DFT results

compound  space group  system  method  remark  result  experiment
TlLi3Te3  Pm-3m  -  MACE-MPA-0 (machine-learned potential)  -  heat of formation -0.55 eV/atom  -
wurtzite gallium monophosphide  P6_3mc  (0001) biaxial strain, ε∥ = -0.75%  PBEsol  -  a-axis lattice constant 3.804 Å; lattice parameter c 6.337 Å  GaP (P63mc): a = 3.842, c = 6.335 Å (nanostructure, synchrotron X-ray diffraction)
MoWO4Cl4  Pm  -  rev-vdW-DF2  doubtful  average distance from W to its 2 nearest neighbors 1.783 Å  -
SnGe2O6  C2/c  Ga_Sn center, substitution level 1/4  PET-OMat-S+D3(BJ) (machine-learned potential)  -  substitutional energy 1.06 eV  -
MoNbCN  P3m1  V_Nb× center, supercell of 36 atoms  RPBE  -  density of states N(E) averaged over approximately EF ± 0.4 eV 0.302 states/eV per atom  -
CV2 (10-10) surface  P-3m1  5.0 Å thick  PET-OMat-S (machine-learned potential)  -  surface energy γ 3.10 J/m^2  -
WSiC2  R3m  -  PBEsol  -  density of states N(E) averaged over approximately EF ± 0.2 eV 0.389 states/eV per atom; average Fermi velocity 3.444 10⁵ m/s  -
Ti6C5N  C2/m  (010) surface, 4.5 Å film  LDA  -  density of states N(E) averaged over approximately EF ± 0.2 eV 0.519 states/eV per atom  -
In7Te10  R32  neutral Te vacancy (site 5 of 5), 34-atom cell, In-rich  PW91  doubtful: it includes the strain energy of another functional's geometry  formation energy 0.87 eV  -
Ba3Cd2As4  C2/m  (010) surface, 4.7 Å film  PBE  -  ionization potential (IP) 2.83 eV  -
Pt2Ir (001) surface  Immm  8.3 Å thick  PBE  -  workfunction 5.43 eV  -
Al4GeO8  C2/m  -  PBEsol  -  mh* (harmonic average over directions) 5.189 m0  -
ZrTiNbN3  P3m1  (11-20) surface, 6.2 Å film  PBEsol  -  surface energy γ 2.71 J/m^2  -
Al3Ag2Ni (110) surface  P4/mmm  4.2 Å thick  PBE  -  surface energy γ 0.99 J/m^2  -
ordered Si1.5Ge0.5C  I-4m2  P_C center, substitution level 1/10  PBEsol  -  density of states N(E) averaged over approximately EF ± 0.4 eV 0.201 states/eV per atom  -
Al6As5P (10-10) surface  P31m  18.1 Å thick  HSE06  -  ionization potential (IP) 5.81 eV  -
LuCsS2 (11-20) surface  R-3m  6.0 Å thick  PBE  -  calculated electronic band gap 1.76 eV  -
SnSi2Ge3  P3m1  V_Si× center (site 2 of 2), relative to the pure elements, supercell of 24 atoms  LDA  doubtful: it includes the strain energy of another functional's geometry  formation energy 2.26 eV  -
ordered W0.5Mo0.5SSe  Pm  atomically thin sheet, thickness of 3 layers  PBE+D3(BJ)  -  cleavage energy 0.57 J/m^2  -
AlGa5As6  P3m1  V_As× center (site 2 of 6), supercell of 36 atoms  PBEsol  -  mean radial shift ⟨Δr⟩ of the defect's first neighbours (negative if inward) -0.316 Å; maximum host-atom displacement 0.446 Å  -
Co2MoB4 (001) surface  Immm  18.5 Å thick  PBEsol  -  density of states N(E) averaged over approximately EF ± 0.2 eV 0.353 states/eV per atom  -
ordered AlSb0.5As0.5  P-4m2  Ge_Al center, substitution level 1/16  PBEsol  -  a-axis lattice constant 4.203 Å; lattice parameter c 5.921 Å; doped-site bond distance d_avg, averaged over the 4 nearest neighbours 2.622 Å; change in average atomic volume 0.520 %  -
rutile magnesium difluoride (110) surface  -  9.8 Å thick  PBEsol  -  ionization potential (IP) 8.77 eV  -
L12 PtFe3 (111) surface  -  4.2 Å thick  PW91  -  net magnetization 2.26 μB per atom  -
Al5Ni2  P6_3/mmc  V_Al× center (next to 8 Al and 3 Ni), supercell of 28 atoms  PBE  -  density of states N(E) averaged over approximately EF ± 0.4 eV 0.334 states/eV per atom  -
cubic zinc monosulfide  -  Sb_S center, substitution level 1/16  PBEsol  -  a-axis lattice constant 5.401 Å; doped-site bond distance d_avg, averaged over the 4 nearest neighbours 2.526 Å; change in average atomic volume 2.438 %  -
ZnCuAgPt (110) surface  Pmm2  8.9 Å thick  r2SCAN  -  surface energy γ 1.17 J/m^2  -
ScGaN2  R-3m  (11-20) surface, 6.2 Å film  LDA  -  calculated electronic band gap 1.09 eV  -
VSc2N3 (10-10) surface  P-3m1  7.9 Å thick  LDA  -  surface energy γ 2.87 J/m^2  -
AlGa2As3  P3m1  Fe_Ga center (site 3 of 4), substitution level 1/12  PBE  -  a-axis lattice constant 4.048 Å; lattice parameter c 20.07 Å; doped-site bond distance d_avg, averaged over the 4 nearest neighbours 2.411 Å; change in average atomic volume -0.460 %  -
MgZn3O4  P3m1  -  HSEsol  -  calculated max. energy gap near EF 2.669 eV; calculated HOMO-LUMO gap 2.669 eV  MgZn3O4 (alloy, P63mc): band gap 3.83 eV (film, optical absorption)
CoFeP2S6  C2  -  rev-vdW-DF2  -  net magnetization 0.50 μB per atom  -